| compound | space group | system | method | result | experimental value |
|---|---|---|---|---|---|
| C10H8Br2F2N2Pt | P-1 | at 0.5 GPa | rVV10 | calculated direct gap E_g,dir 2.035 eV | - |
| ZrTi2Pt3Si3 | P3m1 | under biaxial strain of -2% in the (0001) plane | GLLB-SC | calculated direct gap E_g,dir 2.054 eV | - |
| AuAgS4 | P2/c | +1% biaxial strain in the (001) plane | HSE06 hybrid DFT | calculated direct gap E_g,dir 1.714 eV; E_strained − E_unstrained 0.659 meV/atom; avg. in-plane stress (+ = tension) 0.578 GPa | - |
| SrCaS4 | P4/nbm | - | HSE12s | calculated direct gap E_g,dir 2.438 eV; median of the optical transition energies 7.148 eV | - |
| RbPbAs | P63mc | - | evGW0@PBEsol | calculated direct gap E_g,dir 0.740 eV | - |
| NaGaAsH | P63mc | - | SCAN | calculated direct gap E_g,dir 1.669 eV | - |
| Ag2ZnSnSTe3 | Cm | - | HSE06 hybrid DFT | calculated direct gap E_g,dir 0.437 eV | - |
| β-iron disilicide | - | under biaxial strain of -3% in the (100) plane | HSE06 hybrid DFT | calculated direct gap E_g,dir 1.714 eV; E_strained − E_unstrained 37.16 meV/atom; avg. in-plane stress (+ = tension) -17.33 GPa | unstrained FeSi2 (β, Cmce): smallest direct gap 0.85 eV (298 K, optical measurements) |
| TlHF2 | P63/mmc | - | DFT (PBEsol) | calculated direct gap E_g,dir 4.397 eV | - |
| Mg3SiS2F6 | P-3m1 | - | DD-r2SCANH | calculated direct gap E_g,dir 6.493 eV | - |
| rock-salt YN | Fm-3m | - | DD-RSH-CAM | calculated direct gap E_g,dir 1.549 eV | smallest direct gap 1.45 eV (powder, optical absorption edge) |
| cyclooctasulfur monoxide | Pca21 | at 8 GPa | DD-r2SCANH | calculated direct gap E_g,dir 2.842 eV | - |
| La2TiN2S2 | I4/mmm | - | DFT-LDA | calculated direct gap E_g,dir 0.286 eV | - |
| pyrite-type platinum pernitride | - | under biaxial strain of -0.8% in the (001) plane | DFT-LDA | calculated direct gap E_g,dir 1.948 eV | - |
| C5H5F3Zr | P21/m | at 1.5 GPa | DFT-LDA | calculated direct gap E_g,dir 4.240 eV | - |
| Hg3Zn4Te7 | R3m | under biaxial strain of -3% in the (0001) plane | GW (G₀W₀@r2SCAN) | calculated direct gap E_g,dir 0.668 eV | - |